TaCu [P4/mmm]
functional: DFT (PBE)
elastic constant C33: 235.8 GPa
elastic constant C44: 100.7 GPa

Mg2CdHg3O6 [R3], -1% biaxial strain in the (0001) plane
functional: DFT (PBEsol)
total energy per atom referenced to zero strain: 0.917 meV/atom
average in-plane stress (tensile positive): -0.975 GPa

Pb2SSe [R-3m]
functional: DFT (PBEsol)
computed E_g: 0.18 eV
measured: PbS0.5Se0.5 (alloy, Fm-3m): band gap = 0.33 eV (300 K)

Cr4OS3Cl4 [Pmm2]
functional: rev-vdW-DF2
density ρ: 3.368 g cm⁻³
mean NN distance: 2.295 Å
unit-cell parameter a: 3.343 Å
length of lattice vector b: 4.612 Å
lattice parameter c: 14.77 Å
mean Cl-site bond distance (CN = 2): 2.352 Å

TaWN2 [Cm], -0.8% biaxial strain in the (001) plane
functional: MACE-MPA-0 (machine-learned potential)
mean atomic volume: 11.9 Å3/atom

Mn3Ga [Pm-3n]
functional: r2SCAN meta-GGA
remark: not the ground state
spin polarisation near the Fermi level: 68.33 %
largest local magnetic moment (spin contribution): 1.477 μB
measured: Mn3Ga (I4/mmm): ordered moment = 2 μB (powder, for Mn, neutron diffraction)

Ba2GaSbO6 [P4/mmm]
functional: r2SCAN meta-GGA
mean atomic volume: 13.3 Å3/atom

As [P63/mmc]
functional: r²SCAN+D3(BJ)
density ρ: 6.241 g cm⁻³
mean NN distance: 2.732 Å
unit-cell parameter a: 3.609 Å
lattice parameter c: 3.534 Å
smallest separation between any arsenic atom and another atom: 2.732 Å
measured: As (grey α, R-3m): density = 5.778 g/cm³ (298 K)

palladium dioxide [I41/amd]
functional: MACE-MPA-0 (machine-learned potential)
K_0: 130 GPa

Zr2Mn3Si4 [Cmce]
functional: DFT (PBE)
largest local magnetic moment (spin contribution): 1.780 μB

LaYRu4Sb4 [C2/m], +0.75% uniaxial strain along [001]
functional: MACE-MPA-0 (machine-learned potential)
mean atomic volume: 21.4 Å3/atom

VReS4 [P-6m2], at 2 GPa
functional: rev-vdW-DF2
mean atomic volume: 16.2 Å3/atom